{"formula": "VLa₄LiO₈", "sg": "Cmmm, no. 65", "xc": "PBE+U", "formation energy [eV atom⁻¹]": -3.42}
{"formula": "Ni₉PtCo₂", "sg": "P4/mmm, no. 123", "xc": "EAM (force field)", "min. optical phonon freq. at Γ (imag. as negative) [cm⁻¹]": 89.59}
{"formula": "rutile SnO2", "sg": "P42/mnm", "case": "+2% biaxial strain in the (001) plane", "xc": "rigid-ion Morse (force field)", "volume per atom [Å³ per atom]": 12.3, "experiment": "unstrained SnO2 (P42/mnm): volume 11.91 Å³/atom (diffraction)"}
{"formula": "VHfSi₂", "sg": "Pmmm, no. 47", "xc": "DFT (r2SCAN)", "bulk modulus B [GPa]": 145}
{"formula": "Tl₆ClBr₅", "sg": "C2/m, no. 12", "xc": "LAK", "remark": "doubtful: it includes the strain energy of another functional's geometry", "formation energy [eV atom⁻¹]": -1.22}
{"formula": "AlGa₅As₆", "sg": "P3m1, no. 156", "case": "uniaxial strain ∥ [11̄00]: +0.8%", "xc": "DFT (PBE)", "unit cell dimension a [Å]": 4.098, "unit-cell edge length c [Å]": 19.92, "ρ [g/cm³]": 4.755, "mean NN distance [Å]": 2.493, "distance from aluminum to the closest atom in its first coordination shell [Å]": 2.483, "distance from Al to its farthest first-shell neighbor [Å]": 2.497}
{"formula": "AlCuMo", "sg": "Imma, no. 74", "case": "12 GPa", "xc": "DFT (PBE)", "DOS near E_F (about ±0.2 eV) [states/eV per atom]": 0.720}
{"formula": "ordered WS₀.₅Se₁.₅", "case": "sheet", "xc": "PW91", "calculated min. direct gap [eV]": 1.578}
{"formula": "ordered In₀.₅Ga₀.₅N", "sg": "P3m1, no. 156", "case": "ε_biax = +1.5% in the (0001) plane", "xc": "DFT-LDA", "(0001) out-of-plane strain [%]": -0.922}
{"formula": "InB₅N₅P", "sg": "P3m1, no. 156", "xc": "r2SCAN+D3(BJ)", "ρ [g/cm³]": 3.539, "mean NN distance [Å]": 1.685, "unit cell dimension a [Å]": 2.606, "unit-cell edge length c [Å]": 21.52, "average nearest-neighbor distance at the 3-coordinate In site [Å]": 2.181}
{"formula": "SnTi₃", "sg": "Cmcm, no. 63", "case": "ε_biax = -1% in the (010) plane", "xc": "MACE-MPA-0 (machine-learned potential)", "strain energy per atom [meV/atom]": 1.325, "mean in-plane stress σ_∥ (positive = tensile) [GPa]": -1.261}
{"formula": "TiNbSr₂O₆", "sg": "P4/mmm, no. 123", "case": "ε_biax = +1% in the (001) plane", "xc": "PW91", "DOS near E_F (about ±0.2 eV) [states/eV per atom]": 0.218}
{"formula": "ordered Mg₀.₄Zn₀.₆O", "sg": "Imm2, no. 44", "case": "ε_biax = -1% in the (010) plane", "xc": "DFT (PBEsol)", "m_h* (harmonic average over directions) [m_0]": 1.199, "strain energy per atom [meV/atom]": 1.742, "mean in-plane stress σ_∥ (positive = tensile) [GPa]": -2.176}
{"formula": "BiGaO₂Te", "sg": "I4mm, no. 107", "xc": "DFT (PBE)", "ρ [g/cm³]": 8.031, "mean NN distance [Å]": 2.383, "unit cell dimension a [Å]": 3.780, "unit-cell edge length c [Å]": 12.68, "average nearest-neighbor distance at the 4-coordinate Ga site [Å]": 2.081}
{"formula": "Cu₃Cl₂Br", "sg": "Immm, no. 71", "xc": "GFN1-xTB (tight binding)", "electron band mass [m_0]": 0.27}
{"formula": "ZrSi₅Ge₅C", "sg": "Cm, no. 8", "xc": "PET-OMAD-S (machine-learned potential)", "min. optical phonon freq. at Γ (imag. as negative) [cm⁻¹]": 60.91}